monoclinic Fe-Co-Ni compound FeCo6Ni2 in #12 by DFT (PBEsol) => atomic volume 10 A^3/atom
monoclinic indium selenide In3Se4 in #12 by DFT (r2SCAN) => atomic volume 26 A^3/atom
orthorhombic zirconium niobium antimonide ZrNbSb in #62 by MACE-MPA-0 (machine-learned potential) => atomic volume 21 A^3/atom
tetragonal barium titanium oxide Ba3Ti2O7 in #139 by DFT (r2SCAN) => atomic volume 14 A^3/atom
W5Mo4 in C2/m by EAM (force field) => atomic volume 16 A^3/atom
orthorhombic Pd-Pt-Al-In compound PdPt5AlIn in #71 by SCAN+rVV10 => atomic volume 15 A^3/atom
monoclinic iridium tin selenide IrSnSe4 in #12 by r²SCAN+D3(BJ)-ATM => atomic volume 23 A^3/atom
tetragonal Sc-Cu-Al compound Sc3CuAl2 in #123 by DFT (PBEsol) => atomic volume 18 A^3/atom
monoclinic Fe-Pt-Cu-Ni compound Fe2Pt2Cu5Ni in #6 by EAM (force field) => atomic volume 12 A^3/atom
cubic cesium cadmium nickel fluoride Cs2CdNiF6 in #225 by DFT (PBEsol) (remark: not the ground state) => atomic volume 16 A^3/atom
orthorhombic Nb-V-Rh-In compound NbV3Rh4In2 in #38 by DFT (r2SCAN) => atomic volume 15 A^3/atom
In2Al2GaP4As in Imm2 by hybrid DFT (HSE06) => atomic volume 23 A^3/atom
orthorhombic Ti-In-Ag-Al compound Ti4InAg5Al6 in #69 by MACE-MPA-0 (machine-learned potential) => atomic volume 17 A^3/atom
tetragonal hafnium phosphide Hf4P5 in #87 by DFT (PBEsol) => atomic volume 19 A^3/atom
tetragonal BaAcO2I in #107 by DFT (r2SCAN) => atomic volume 27 A^3/atom
rhombohedral Zn2GeO4 (zinc orthogermanate) in #148 by rigid-ion Morse (force field) => atomic volume 13 A^3/atom; vs expt.: volume = 13.41 Å³/atom (diffraction)
Ba2SrIn3Sn3H3 in R3 by DFT (r2SCAN) => atomic volume 26 A^3/atom
L12 VPt3 by DFT (PBEsol) => atomic volume 14 A^3/atom; vs expt.: volume = 14.59 Å³/atom (diffraction)
KCuCl2 in R-3m by DFT (r2SCAN) => atomic volume 35 A^3/atom
trigonal tin mercury sulfide SnHgS2 in #164 by rev-vdW-DF2 => atomic volume 26 A^3/atom
monoclinic V2Sn2S5Se3 in #8 by r²SCAN+D3(BJ) => atomic volume 22 A^3/atom
orthorhombic indium aluminum phosphide InAl3P4 in #25 by DFT-LDA => atomic volume 21 A^3/atom
cubic nickel tin sulfide Ni2SnS4 in #227 by DFT-LDA => atomic volume 17 A^3/atom
monoclinic calcium palladium arsenide Ca3Pd2As4 in #12 by DFT (PBEsol) => atomic volume 21 A^3/atom